DFT (PBE) gives SrMgVO<sub>4</sub> in I4mm a V/N of 12 Å³ per atom.
DFT (PBE) predicts that CdMnTe<sub>2</sub> in P-3m1 has an a-axis length of 4.241 Å, a lattice constant c of 6.890 Å, a density of 6.538 g cm⁻³, a mean NN distance of 2.958 Å and a min. NN distance for Cd of 3.072 Å.
DFT (LDA) gives a 2D slab of TiSSe an electron work function of 5.7 eV.
DFT (PBEsol) gives TiGeSi in Fdd2 an a-axis length of 4.883 Å, a unit cell dimension b of 8.630 Å, a lattice constant c of 8.353 Å, a density of 5.607 g cm⁻³, a mean NN distance of 2.572 Å and a smallest first-neighbour distance of germanium of 2.574 Å.
DFT (PBEsol) predicts that Mg<sub>3</sub>ScGaO<sub>6</sub> in R3m ([1-100]–[0001] shear strain: +0.75%) has a mean NN distance of 1.966 Å, a smallest first-neighbour distance of gallium of 1.900 Å and a largest Ga–ligand distance in the first coordination shell of 1.956 Å.
DFT (PBE) gives A-Gd<sub>2</sub>O<sub>3</sub> a maximum local spin moment of 6.881 Bohr magnetons.
rev-vdW-DF2 gives Sn2AsBr in Pmn21 (+2% equibiaxial strain in (010)) (remark: doubtful) a lattice constant c of 4.967 Å.
DFT (PBE) predicts that cubic K<sub>3</sub>Sb (at a pressure of 3 GPa) (remark: without LO-TO splitting) has a top zone-centre optical mode of 136 1/cm.
GW (G0W0@PBE) gives α-BeCl2 in Ibam (+2% biaxial strain in the (100) plane, other dimensions held) a calculated energy gap of 9.2 eV.
DFT (PBE) gives Sc<sub>2</sub>InAlN<sub>4</sub> in Cmmm a minimum optical phonon frequency ω<sub>min</sub> at the Γ point (imaginary modes negative) of 132.3 1/cm.
DFT (PBE) predicts that Tl<sub>9</sub>Sb<sub>2</sub>AsS<sub>9</sub> in P3m1 (ε<sub>biax</sub> = +3% in the (11-20) plane) has a strain energy E<sub>s</sub> of 2.713 meV atom⁻¹ and a mean in-plane normal stress in the tension-positive convention of 0.482 GPa.
DFT (PBE) predicts that ordered AlP<sub>0.875</sub>As<sub>0.125</sub> in Pmm2 (+1% uniaxial strain parallel to [010]) (remark: doubtful) has a CBM effective mass of 0.34 mₑ.
SevenNet-l3i5 (machine-learned potential) gives NiRhCo<sub>2</sub> in P3m1 a minimum optical phonon frequency ω<sub>min</sub> at the Γ point (imaginary modes negative) of 83.05 1/cm.
DFT (LDA) predicts that SiGe3 in P3m1 has a formation energy of 0.0 eV/atom.
revPBE predicts that a 2D slab of Sn<sub>3</sub>V<sub>2</sub>O<sub>8</sub> (ε<sub>biax</sub> = +3.6% in plane) has a hole conductivity effective mass (directional harmonic mean) of 1.670 mₑ, a strain energy E<sub>s</sub> of 4.177 meV atom⁻¹ and a mean in-plane 2D stress (positive = tensile) of 0.696 N/m.
DFT (PBEsol) predicts that GeZrO<sub>4</sub> in Pmn2<sub>1</sub> has a V/N of 11 Å³ per atom. Experiment gives GeZrO4 (I41/a) a volume of 10.41 Å³/atom (diffraction).
DFT (PBEsol) gives ordered Zr<sub>0.5</sub>Ti<sub>0.5</sub>O<sub>2</sub> in P-4m2 (at a pressure of 5 GPa) (remark: doubtful) a hole conductivity effective mass (directional harmonic mean) of 1.504 mₑ.
DFT (PBEsol) predicts that CuInO2 in P4mm (at 12 GPa) has a V/N of 11 Å³ per atom. As measured, CuInO2 (R-3m) at ambient pressure has a volume of 13.60 Å³/atom (diffraction).
LDA+U gives Pb<sub>2</sub>ZrTiO<sub>6</sub> in P4/mmm a calculated E<sub>g</sub> (direct) of 2.160 eV.
DFT (PBE) predicts that Ge<sub>7</sub>C in Amm2 has a V/N of 21 Å³ per atom.
revTPSS gives TaTi2Al6 in C222 (remark: doubtful: it includes the strain energy of another functional's geometry) a formation energy of -0.1 eV/atom.
HSE06@PBE gives Cs2AuInCl6 in Pmn21 (at 4 GPa) a calculated E<sub>g</sub> (direct) of 2.180 eV.
PET-OMat-S (machine-learned potential) predicts that FeCoB in Ima2 (ε<sub>biax</sub> = -3% in the (001) plane) has a strain energy E<sub>s</sub> of 21.94 meV atom⁻¹ and a mean in-plane normal stress in the tension-positive convention of -13.34 GPa.
vdW-DF-C09 predicts that Ba<sub>2</sub>SrTi<sub>3</sub>O<sub>9</sub> in Cmmm (ε<sub>biax</sub> = +2% in the (001) plane) has a hole conductivity effective mass (directional harmonic mean) of 1.150 mₑ.